Computed values

With r2SCAN+U, we obtain for YMnO3 in P63cm a volume of 12 Å3/atom. As measured, it has a volume of 12.37 Å³/atom (180 K, diffraction). With r²SCAN, we obtain for Ca5Ag4Ga in No. 123 a 4d orbital population per Ag atom (occupied states) of 9.9, a mean energy of the filled silver 4d states measured from the Fermi level of -5.00 eV, a 4s orbital population per Ga atom (occupied states) of 1.7, a mean energy of the filled gallium 4s states measured from the Fermi level of -5.79 eV, a 4p orbital population per Ga atom (occupied states) of 3.0 and a mean energy of the filled gallium 4p states measured from the Fermi level of -1.33 eV. With r²SCAN, we obtain for MnRh5S in P4/mmm an unscreened free-electron (Drude) plasma energy of 4.62 eV, a lowest bulk plasmon energy of 21.74 eV, a plasmonic figure of merit −ε′/ε″ at 633 nm of 0.21, a solar-weighted absorptance of an optically thick sample of 33 %, a daylight transmittance of a 10 nm film of 18 % and a width of the hyperbolic frequency range of 0.00 eV. With r²SCAN, we obtain for RbAg2HfF8 in No. 12 a m_h* (4° from a) of 6.8 mₑ, a hole effective mass m_h* at 4° from the (001) normal of 9.1 mₑ and a m_h* (∥ b) of 10 mₑ. With r2SCAN+rVV10, we obtain for Fr2NbAtBr5 in No. 107 a magnetic moment on the niobium atom of 0.70 μB. Calculations on NaCl-type thorium mononitride with r²SCAN yield a DOS at the Fermi level (SOC included) of 0.50 per eV per atom. With r²SCAN, we obtain for Mg3Pd3Ga in No. 166 a principal component of the electric field gradient at the magnesium site of 2.38 ×10²¹ V/m², a Mg-site field-gradient asymmetry parameter of 0.25, a Mg quadrupolar coupling magnitude of 11.4 MHz, a highest NQR transition frequency for Mg of 3.39 MHz, a principal component of the electric field gradient at the palladium site of 8.15 ×10²¹ V/m² and a Pd-site field-gradient asymmetry parameter of 0.16. With r²SCAN, we obtain for Sr2Zn5Ga in No. 63 a width of the hyperbolic frequency range of 0.00 eV and a mean imaginary part of the interband dielectric function from 800 to 2500 nm of 48. Calculations on Cs3AmF8 in I4/mmm with r²SCAN yield an energy above hull (E_hull) of 0.0 meV atom⁻¹, a cohesive energy E_c of 4.06 eV/atom, a ρ of 5.02 g/cm³ and a SOC-corrected formation energy of -3.164 eV/atom. With r2SCAN+rVV10, we obtain for C12H24Br2N6S3Zn in R3 a ⟨V_Bader⟩(N) of 14.7 Å^3, a ⟨V_Bader⟩(H) of 5.2 Å^3, a ⟨V_Bader⟩(Zn) of 13.1 Å^3, a ⟨V_Bader⟩(C) of 10.1 Å^3, a ⟨V_Bader⟩(S) of 28.9 Å^3 and a ⟨V_Bader⟩(Br) of 38.0 Å^3. Calculations on Fr2RaZn3F12 in R-3m with r²SCAN yield a Fermi-level DOS projected onto Ra 6d orbitals (per eV per Ra atom) of 0.008, a Fermi-level DOS projected onto Zn 3d orbitals (per eV per Zn atom) of 0.40 and a Fermi-level DOS projected onto F 2p orbitals (per eV per F atom) of 0.23. Calculations on HfTi4Sn in No. 191 with r²SCAN yield a largest sphere-integrated spin magnetic moment of 0.86 μB. Calculations on La3Ga2Al9 in No. 71 with r²SCAN yield a principal component of the electric field gradient at the gallium site of 4.03 ×10²¹ V/m², a Ga-site field-gradient asymmetry parameter of 0.59, a Ga quadrupolar coupling magnitude of 16.7 MHz and a highest NQR transition frequency for Ga of 8.82 MHz. Calculations on ScTiIr in No. 62 with r²SCAN (remark: metallic, and in good metals electrons carry most of the heat) yield a ratio of bulk to shear moduli (K/G) of 3.60, a compressional wave velocity of 4.66 km s⁻¹, a shear sound velocity of 2.10 km s⁻¹, an average acoustic velocity of 2.36 km s⁻¹, a θ_Debye of 268 K and a minimum lattice thermal conductivity of 0.71 W/m·K. With r2SCAN+U+rVV10 shifted to the HSE06 gap, we obtain for NiTeO4 in P2/m a computed blueshift of the absorption onset from the bandgap of 0.92 eV, a photon energy hν at the 10 per micron onset of direct absorption of 4.73 eV, an α_dir(589 nm) of 0.00 per μm and a theoretical maximum power conversion efficiency of a 0.5 μm thick solar cell from direct absorption of 2.2 %. With r2SCAN+U+rVV10, we obtain for Ti2IBr3 in No. 31 a DOS effective mass m*_DOS (holes) of 11 mₑ, an effective DOS N_v (T = 300 K) of 8.7e+20 cm^-3 and an energy separation to the next valence band of the same spin of 0.02 eV. With r²SCAN, we obtain for ZrPdCuGa in No. 216 a ΔH_f of -0.5 eV/atom. Calculations on Ti6VBi2 in No. 189 with r²SCAN yield a ⟨q_Bader⟩(Ti) of 0.85 e, a ⟨q_Bader⟩(V) of -1.85 e and a ⟨q_Bader⟩(Bi) of -1.62 e. With r²SCAN, we obtain for ScMgZrRu in No. 99 a plasma frequency of 2.11 eV, a r.m.s. Fermi speed of 2.86 ×10⁵ m/s, a resistivity–mean free path product (ρλ) of 35.7 ×10⁻¹⁶ Ω m², a plasma frequency along the direction where it is lowest of 1.81 eV, a maximum plasma frequency of 2.24 eV and a resistivity × MFP along the best axis of 33.6 ×10⁻¹⁶ Ω m². Calculations on Ba3Sc2S6 in I4/mmm with r2SCAN+rVV10 shifted to the HSE06 gap yield a refractive index extrapolated to infinite wavelength of 2.30, an ion-clamped dielectric constant of 5.28, a refractive index at a wavelength of 589 nm of 2.45, a birefringence in the long-wavelength limit of 0.050, a birefringence at 589 nm of 0.093 and a photon energy hν at the 1 per micron onset of direct absorption of 2.85 eV. Calculations on La4P3F in No. 65 with r2SCAN+rVV10 yield a L* (CIELAB colour) of 57, a color coordinate a* of -5, a b* (CIELAB color) of -2 and a CIELAB chroma C* of 6. With r2SCAN with spin–orbit coupling, we obtain for Ba2CdSe3 in No. 62 a valence-band spin splitting of 0.00 meV, a valence-band linear Rashba/Dresselhaus spin-splitting coefficient of 0.00 eV Å, a conduction band spin-splitting energy of 0.00 meV and a spin-splitting strength α in the conduction band of 0.00 eV Å. With r²SCAN, we obtain for VMo5Si2 in No. 115 an ε_1 at 633 nm of 6.8 and an imaginary relative permittivity (2nk) at 633 nm of 37. With r²SCAN, we obtain for Ag3Ga2 in No. 62 an unscreened free-electron (Drude) plasma energy of 5.65 eV, a minimum unscreened plasma energy over polarizations of 4.81 eV, a lowest bulk plasmon energy of 9.84 eV, a plasmonic figure of merit −ε′/ε″ at 633 nm of 1.5, a solar-weighted absorptance of an optically thick sample of 20 % and a daylight transmittance of a 10 nm film of 20 %. Calculations on Ca2PmTaO6 in No. 7 with r²SCAN (remark: 4f levels left out) yield an energy above hull (E_hull) of 0.0 meV atom⁻¹, a ρ of 6.25 g/cm³ and a SOC-corrected formation energy of -3.425 eV/atom. Calculations on Sr5As3 in P63/mcm with r2SCAN+rVV10 yield a nearest-neighbour Sr–As distance of 3.08 Å. With r²SCAN, we obtain for Na2Cr2AsS6 in No. 12 a m_h* (∥ b) of 0.68 mₑ, a m_h* (2° from a) of 1.0 mₑ and a hole effective mass m_h* at 2° from the (001) normal of 20 mₑ. Calculations on Ca2PdSn6 in No. 38 with r²SCAN yield a DOS at the Fermi level (SOC included) of 0.38 per eV per atom. With r2SCAN shifted to the HSE06 gap, we obtain for NaTlRaO3 in No. 15 an index of refraction at 5° to the a-axis for a wavelength of 589 nm of 2.13, an index of refraction at 589 nm almost perpendicular to the ab-plane of 2.18 and a b-axis refractive index at 589 nm of 2.24. Calculations on Rb4CeAc3O8 in No. 166 with r2SCAN+U shifted to the HSE06 gap yield a refractive index perpendicular to the c axis at 589 nm of 1.87 and a n (E ∥ c, λ = 589 nm) of 1.81. With r2SCAN+U, we obtain for TlNiTc2O8 in No. 12 a ⟨V_Bader⟩(Tl) of 29.3 Å^3, a ⟨V_Bader⟩(Ni) of 8.6 Å^3, a ⟨V_Bader⟩(Tc) of 11.7 Å^3 and a ⟨V_Bader⟩(O) of 16.4 Å^3. With r2SCAN+rVV10, we obtain for RbLiAgBr3 in No. 11 an effective electron mass in the b direction of 0.36 mₑ, an electron effective mass along the a axis of 0.44 mₑ and an electron effective mass perpendicular to the ab plane of 0.48 mₑ.